{"formula": "FeRh2", "sg": "P-3m1, No. 164", "xc": "r2SCAN", "net moment [μB/atom]": 0.00}
{"formula": "monoclinic copper oxyselenite", "experimental value": "Cu2O(SeO3) (P213): saturation moment per atom 0.1429 μB (single crystal, 2 K, SQUID magnetometry)", "xc": "r2SCAN", "net moment [μB/atom]": 0.00}
{"formula": "FePdCu", "sg": "C2/m, No. 12", "xc": "r2SCAN", "net moment [μB/atom]": 1.13}
{"formula": "Sc2MgMnC", "sg": "P4/mmm, No. 123", "xc": "r2SCAN", "net moment [μB/atom]": 0.00}
{"formula": "Ac2ZnCoO6", "sg": "Fm-3m, No. 225", "xc": "r2SCAN+U", "net moment [μB/atom]": 0.00}
{"formula": "Hf2VPt9", "sg": "P4/mmm, No. 123", "xc": "r2SCAN", "net moment [μB/atom]": 0.14}
{"formula": "MnSn3Br8", "sg": "R-3m, No. 166", "xc": "r2SCAN+U+rVV10", "net moment [μB/atom]": 0.00}
{"formula": "CuHg2F8", "sg": "C2/m, No. 12", "xc": "r2SCAN", "net moment [μB/atom]": 0.00}
{"formula": "Mn2CoAl", "sg": "P4mm, No. 99", "experimental value": "Mn2CoAl (F-43m): saturation moment per atom 0.5 μB (polycrystal, 5 K, SQUID magnetometry)", "xc": "r2SCAN", "net moment [μB/atom]": 0.41}
{"formula": "K4MnU3S12", "sg": "Im-3m, No. 229", "xc": "r2SCAN+rVV10", "net moment [μB/atom]": 0.25}
{"formula": "KAgIBr6", "sg": "P1, No. 1", "xc": "r2SCAN+rVV10", "net moment [μB/atom]": 0.00}
{"formula": "Li2SrNpCl8", "sg": "P2/m, No. 10", "xc": "r2SCAN+rVV10", "net moment [μB/atom]": 0.25}
{"formula": "HfZr2Ga2", "sg": "P4/mbm, No. 127", "xc": "r2SCAN", "net moment [μB/atom]": 0.21}
{"formula": "CaMnCoC2", "sg": "I-4m2", "xc": "r2SCAN", "net moment [μB/atom]": 0.00}
{"formula": "TiFeAs", "sg": "Pnma, No. 62", "xc": "r2SCAN", "net moment [μB/atom]": 0.00}
{"formula": "Sc9Mg3O2", "sg": "P-3m1, No. 164", "xc": "r2SCAN", "net moment [μB/atom]": 0.04}
{"formula": "LiGd3S4", "sg": "Pm-3m", "xc": "r2SCAN", "net moment [μB/atom]": 0.00}
{"formula": "Ca2Y5Fe2", "sg": "Cmce, No. 64", "xc": "r2SCAN", "net moment [μB/atom]": 0.00}
{"formula": "PbY2IrO8", "sg": "Cmmm, No. 65", "xc": "r2SCAN", "net moment [μB/atom]": 0.08}
{"formula": "CoGaAsO", "sg": "P4/nmm, No. 129", "xc": "r2SCAN", "net moment [μB/atom]": 0.00}
{"formula": "LiTl3U2S6", "sg": "C2/m, No. 12", "xc": "r2SCAN+rVV10", "net moment [μB/atom]": 0.00}
{"formula": "Re2BrCl8", "sg": "C2/m, No. 12", "xc": "r2SCAN+rVV10", "net moment [μB/atom]": 0.00}
{"formula": "Li2ScPaSe4", "sg": "P2/m, No. 10", "xc": "r2SCAN", "net moment [μB/atom]": 0.00}
{"formula": "Na2YUTe4", "sg": "P2/m, No. 10", "xc": "r2SCAN+rVV10", "net moment [μB/atom]": 0.38}
{"formula": "CeCu2Al5", "sg": "Immm, No. 71", "xc": "r2SCAN", "net moment [μB/atom]": 0.12}
{"formula": "Sc2Mn4Zn3C3", "sg": "C2/c, No. 15", "xc": "r2SCAN", "net moment [μB/atom]": 0.00}
{"formula": "Fe2PtCu", "sg": "Cmmm, No. 65", "xc": "r2SCAN", "net moment [μB/atom]": 1.60}
{"formula": "BaMnSb2", "sg": "I4/mmm, No. 139", "xc": "r2SCAN+rVV10", "net moment [μB/atom]": 0.00}
{"formula": "PdVO4", "sg": "I4_1md, No. 109", "xc": "r2SCAN", "net moment [μB/atom]": 0.00}
{"formula": "TlFeI3", "sg": "Pnma, No. 62", "xc": "r2SCAN+U+rVV10", "net moment [μB/atom]": 0.00}
{"formula": "TcOF3", "sg": "P2_12_12_1, No. 19", "xc": "r2SCAN", "net moment [μB/atom]": 0.00}
{"formula": "Ba3CaTc2O9", "sg": "P-3m1", "xc": "r2SCAN", "net moment [μB/atom]": 0.00}